First-principles data

compound, symmetry, system, method, electron work function [eV], measured
TiIn2, Cmmm, "(100) surface plane, 6.3 Å thick layer", DFT (r2SCAN), 4.2, -
IrSi, P21/c, "(100) surface plane, 12.6 Å thick layer", DFT (r2SCAN), 5.1, IrSi (Pnma): work function = 5.08 eV (photoemission in UHV)